First-principles data

Within r2SCAN, CLYC (Cs2LiYCl6) (uniaxial strain ∥ [110]: +2%, transverse dimensions constant) (remark: without LO-TO splitting) is found to have a top optical phonon of 276 cm-1.
NbWIr2O8 (space group No. 6) was studied in MACE-MPA-0 (machine-learned potential) (remark: doubtful: it relaxed to a cell whose proportions differ from the given one's by over 8%; without LO-TO splitting), where its top optical phonon equals 636 cm-1.
Fe2Pd3 (space group No. 139) was studied in PET-OMat-S (machine-learned potential) (remark: without LO-TO splitting), where its top optical phonon equals 202 cm-1.
B1 AlN (-1.5% (110) biaxial strain) was studied in PBE (remark: without LO-TO splitting), where its top optical phonon equals 502 cm-1. Experimentally, AlN (F-43m) has a highest zone-centre phonon of 646 cm⁻¹ (film, infrared spectroscopic ellipsometry).
Within LDA, CdS (space group No. 194) (remark: without LO-TO splitting) is found to have a top optical phonon of 264 cm-1. Experimentally, CdS (F-43m) has a highest zone-centre phonon of 246 cm⁻¹ (film, 4.1 nm, 100 K, in situ resonant Raman).
Within PET-MAD-S 1.6 (machine-learned potential), half-Heusler MgCuSb (-0.75% (001) biaxial strain) (remark: without LO-TO splitting) is found to have a top optical phonon of 219 cm-1.
Within optB88-vdW, WRuIrCo (space group No. 47) (-1.5% [100] uniaxial strain) (remark: without LO-TO splitting) is found to have a top optical phonon of 231 cm-1.
Within LDA, B2NP (space group No. 156) (remark: without LO-TO splitting) is found to have a top optical phonon of 989 cm-1.
AuScZn2 (space group No. 225) was studied in r2SCAN (remark: without LO-TO splitting), where its top optical phonon equals 249 cm-1.
Within PET-OMAD-S+D3(BJ) (machine-learned potential), LaYO3 (space group P3m1) (+1.5% uniaxial strain along [0001], other dimensions held) (remark: without LO-TO splitting) is found to have a top optical phonon of 453 cm-1.
Within LDA, rock-salt InP (space group No. 225) (cell parameters taken from InAs) (remark: without LO-TO splitting) is found to have a top optical phonon of 117 cm-1. Experimentally, InP (F-43m) has a highest zone-centre phonon of 304 cm⁻¹ (at room temperature, by Raman scattering, on a single crystal).
zinc-blende SiGe (space group No. 216) was studied in GFN1-xTB (tight binding) (remark: without LO-TO splitting), where its top optical phonon equals 332 cm-1. In experiments on Si0.5Ge0.5 (diamond-type random alloy, Fd-3m), the highest zone-centre phonon is 490 cm⁻¹ (film, 300 K, Raman scattering).
Within PET-MAD-S 1.6+D3(BJ) (machine-learned potential), InTaS2Se2 (space group Pm) (-0.5% biaxial strain in the (100) plane) (remark: without LO-TO splitting) is found to have a top optical phonon of 336 cm-1.
ferroelectric LiNbO3 was studied in r2SCAN (remark: without LO-TO splitting), where its top optical phonon equals 889 cm-1. Experiment gives LiNbO3 (R-3) a highest zone-centre phonon of 738 cm⁻¹ (powder, Raman scattering).
A sheet of PbSnO2 (+2% biaxial strain in its plane) was studied in PBE (remark: without LO-TO splitting), where its top optical phonon equals 459 cm-1.
CoZrSi2 (space group No. 31) was studied in MACE-MPA-0 (machine-learned potential) (remark: without LO-TO splitting), where its top optical phonon equals 369 cm-1.
ceria (CeO2) (space group Fm-3m) (+2% uniaxial strain along [110]) was studied in PBE (remark: without LO-TO splitting), where its top optical phonon equals 422 cm-1. In experiments on unstrained CeO2 (fluorite, Fm-3m), the highest zone-centre phonon is 465 cm⁻¹.
Within PBEsol, ScAl3O6 (space group No. 164) ((0001) biaxial strain, ε∥ = -3%, ε⊥ = 0) (remark: without LO-TO splitting) is found to have a top optical phonon of 842 cm-1.
HfTiO4 (space group No. 123) was studied in LDA (remark: without LO-TO splitting), where its top optical phonon equals 716 cm-1.
YSc2N3 (space group No. 164) (+0.8% [1-100] uniaxial strain) was studied in PBE (remark: without LO-TO splitting), where its top optical phonon equals 598 cm-1.
Within PBE+D3, Ge9Si (space group No. 119) (+3.6% [001]/[100] shear strain) (remark: without LO-TO splitting) is found to have a top optical phonon of 380 cm-1.
Hg2STe (space group No. 160) (cell parameters taken from Cd2STe) was studied in PET-OMat-S (machine-learned potential) (remark: without LO-TO splitting), where its top optical phonon equals 230 cm-1.
Ga2AlAs3 (space group No. 156) (cell parameters taken from In2AlAs3) was studied in LDA (remark: without LO-TO splitting), where its top optical phonon equals 313 cm-1.
Ga2AlAs2Sb (space group No. 119) (-0.5% (001) biaxial strain) was studied in PET-MAD-S 1.6 (machine-learned potential) (remark: without LO-TO splitting), where its top optical phonon equals 363 cm-1.